First-principles data

| compound | symmetry | system | method | remark | result | observed |
|---|---|---|---|---|---|---|
| BaPtAl2 | Cmcm | - | PET-OMat-S (machine-learned potential) | - | lowest optical-branch frequency at the BZ center (negative for an imaginary mode) 51.77 1/cm | - |
| Ni5Al3 | Cmmm | - | hybrid DFT (HSE06) | doubtful: it includes the strain energy of another functional's geometry | enthalpy of formation -0.60 eV per atom | - |
| SrGeZnSb2 | Cmc21 | - | PET-MAD-S 1.6 (machine-learned potential) | - | VRH shear modulus G 23.48 GPa; aggregate Young's modulus Y (VRH) 59.48 GPa; Hill-averaged Poisson ratio 0.266; longitudinal wave velocity of the polycrystalline aggregate 3.603 km s⁻¹; polycrystalline shear wave velocity 2.033 km s⁻¹; Debye temperature Θ_D from the average sound velocity 223.3 K | - |
| Zr4AgC2Bi | P-6m2 | - | SOGGA | doubtful: it includes the strain energy of another functional's geometry | enthalpy of formation -0.61 eV per atom | - |
| In3Ga2AlP6 | Pm | at 1.5 gigapascals | HSE06@PBE | - | computed energy gap 2.01 eV | - |
| Nb3Cr | Immm | - | DFT (PBEsol) | - | longitudinal wave velocity of the polycrystalline aggregate 5.138 km s⁻¹; polycrystalline shear wave velocity 1.642 km s⁻¹; Debye temperature Θ_D from the average sound velocity 221.0 K | - |
| BaMgAg | P4/nmm | - | DFT (r2SCAN) | - | DOS within ~0.2 eV of E_F 0.786 states/eV per atom; VRH shear modulus G 4.96 GPa; aggregate Young's modulus Y (VRH) 13.82 GPa; elastic constant C11 30.95 GPa; elastic constant C12 19.99 GPa; elastic constant C13 20.47 GPa | - |
| PtAgF6 | R-3 | at 8 gigapascals | DFT (PBEsol) | - | DOS within ~0.2 eV of E_F 0.877 states/eV per atom | - |
| TeS | P1 | - | hybrid DFT (HSE06) | - | computed lowest direct bandgap 1.386 eV | - |
| Hf4FeCu3 | Pmmm | +0.8% equibiaxial strain in (001) | DFT (PBEsol) | - | maximum first-shell bond length around copper 3.216 angstrom; out-of-plane strain ε_⊥ for the (001) orientation -0.766 % | - |
| low quartz (silicon(IV) oxide) | - | - | non-SCC DFTB (tight binding) | - | mean atomic volume 12.3 Å³ per atom | volume 12.58 Å³/atom (298 K, diffraction) |
| Na2TlAsO4 | I-42m | cell parameters taken from Na2TlPO4 | hybrid DFT (HSE06) | - | effective mass of electrons 0.67 m0 | - |
| C16H8F6O6S2 | P-1 | at 1 gigapascals | rVV10 | doubtful | orientationally averaged effective hole mass (harmonic average) 2.494 m0 | - |
| GeBiSbTe4 | Cm | -2.4% biaxial strain in the (100) plane | r2SCAN+rVV10 | - | maximum first-shell bond length around antimony 3.207 angstrom; out-of-plane strain ε_⊥ for the (100) orientation 1.965 % | - |
| Sr2LuFeO6 | Fm-3m | - | DFT (r2SCAN) | - | ρ_calc 6.572 g/cm^3; average nearest-neighbour interatomic distance 2.074 angstrom; unit cell dimension a 7.976 angstrom; avg. NN distance at the Lu site (6 neighbors) 2.138 angstrom | - |
| AgAuGa2Te8 | P-1 | - | DFT (PBEsol) | - | mean atomic volume 25.9 Å³ per atom | - |